Calculated properties

trigonal IrCu$_2$ (space group No. 164); WC; density of states within about 0.2 eV of the Fermi level: 0.701 states/eV per atom; mean Fermi velocity: 4.212 10⁵ m/s
Cs2MnCoF6 (space group P4/mmm); PBE+U; largest spin moment on one atom: 4.680 μB
monoclinic TiVO$_4$ (space group No. 7), +3% biaxial strain in the (010) plane; DFT-r2SCAN; magnetic moment: 0.17 μB per atom
tetragonal LiInO$_2$, -2% uniaxial strain along [001]; DFT-PBEsol; lowest optical phonon at the zone centre (negative if imaginary): 140.1 cm⁻¹
trigonal ordered CdSe$_{0.5}$Te$_{0.5}$ (space group No. 156), +1.5% biaxial strain in the (0001) plane; DFT-PBE; strain normal to the (0001) plane: -1.142 %
trigonal In$_2$Al$_4$N$_5$Sb (space group No. 156), +2% biaxial strain in the (0001) plane; rev-vdW-DF2; density of states within about 0.4 eV of the Fermi level: 0.122 states/eV per atom; energy relative to the unstrained cell: 10.44 meV/atom; mean in-plane stress, positive in tension: 5.582 GPa
tetragonal SnSrNb$_2$O$_6$ (space group No. 123); MACE-MPA-0 (machine-learned potential); elastic constant C44: 26.07 GPa; Poisson's ratio (Hill average): 0.373; longitudinal speed of sound in a polycrystal: 6.527 km/s; transverse speed of sound in a polycrystal: 2.933 km/s; elastic Debye temperature: 411.5 K
1T-PtSe2 (space group P-3m1); PBE+D3(BJ); volume: 19.8 Å³ per atom; vs experiment: volume = 20.18 Å³/atom (diffraction)